Computed values

[PET-MAD-S 1.6 (machine-learned potential)] Ga2Al2As3Bi (Fmm2): bulk modulus = 60 GPa
[GFN1-xTB (tight binding)] 3R-molybdenum diselenide (R3m), uniaxial strain ε = -1% along [11-20] (remark: doubtful: it relaxed to a cell whose proportions differ from the given one's by over 8%): energy relative to the unstrained cell = 0.745 meV/atom, uniaxial stress, positive in tension = -1.209 GPa
[hybrid DFT (HSE06)] Al2AsSb (P-4m2), [110] axis strained by -1.5%, remaining dimensions unchanged: computed band gap = 1.32 eV
[rev-vdW-DF2] CaCo2Ge2 (Fmmm): density of states within about 0.4 eV of the Fermi level = 0.573 states/eV per atom
[DFT (r2SCAN)] BeS (P42/mnm), +4.5% biaxial strain in the (001) plane: lowest optical phonon at the zone centre (negative if imaginary) = 97.44 cm⁻¹, mean lattice thermal conductivity at 300 K = 39.12 W/(m K), lattice thermal conductivity across the c axis at 300 K = 30.26 W/(m K), lattice thermal conductivity along the c axis at 300 K = 56.84 W/(m K), mean lattice thermal conductivity at 300 K with a single isotope of each element = 40.28 W/(m K)
[AM05] Ca2OBrI (C2/m) (remark: doubtful): mean electron effective mass = 0.93 m_e
[MACE-MPA-0 (machine-learned potential)] MgLaSn (P4/nmm): bulk modulus = 51 GPa
[HISS] W2GaC (R3m): volume = 12.9 Å³/atom
[r2SCAN+D3(BJ)] Se2Br (C2/m): mean distance from the Br site to its 2 nearest neighbours = 2.726 Å
[hybrid DFT (HSE06)] CrTiHfN3 (Imm2): density of states within about 0.4 eV of the Fermi level = 0.228 states/eV per atom, spin polarisation near the Fermi level = -26.61 %, largest spin moment on one atom = 2.768 μB
[r2SCAN+rVV10] Li2TlAsS4 (I-42m): mean electron effective mass = 0.85 m_e
[hybrid DFT (HSE06)] Cu2NiSiO4 (P2/m), +0.8% uniaxial strain along [001]: computed band gap = 2.94 eV
[DFT-PBEsol] Cu9SnRh2 (Immm): volume = 12.5 Å³/atom
[rVV10] GeBi2Te4 (R-3m), -0.75% uniaxial strain along [1-100]: volume = 33.8 Å³/atom; vs lab value: unstrained GeBi2Te4 (R-3m): volume = 29.61 Å³/atom (diffraction)
[DFT (r2SCAN)] TiMnCoSn (F-43m), ε_biax = +3% in the (001) plane (remark: doubtful: the gap is so narrow that the bands may be crossed or inverted): computed smallest direct gap = 0.212 eV
[DFT-PBEsol] Na2LiTaO4 (Cm): shear modulus (Hill average) = 34.55 GPa, Young's modulus (Hill average) = 87.33 GPa, highest zone-centre vibration of the computed cell = 719.8 cm⁻¹, Poisson's ratio (Hill average) = 0.264, longitudinal speed of sound in a polycrystal = 4.464 km/s, transverse speed of sound in a polycrystal = 2.529 km/s
[r2SCAN+rVV10+SOC] VWSe2Te2 (P3m1): density of states within about 0.2 eV of the Fermi level = 0.136 states/eV per atom, largest spin moment on one atom = 1.140 μB, largest orbital moment on one atom, in size = 0.012 μB
[AM05] SrTiF5 (C2/c): largest spin moment on one atom = 0.922 μB
[GFN1-xTB (tight binding)] NbTi3N4 (Pmmm): bulk modulus = 243 GPa
[DFT (r2SCAN)] MgSe (magnesium selenide) (Cmc21): static dielectric constant = 6.7
[DFT (r2SCAN)] BaCaGe4O10 (P1) (remark: doubtful): hole mass (harmonic mean over directions) = 3.237 m_e
[hybrid DFT (HSE06)] CoPdAg2In (P3m1): volume = 18.7 Å³/atom
[rVV10] HfMo2O8 (hafnium molybdate) (P-3m1), ε_biax = -1.2% in the (0001) plane: volume = 16.2 Å³/atom
[DFT (r2SCAN)] CuGa3Sb2Te2 (P-4m2): computed band gap = 0.16 eV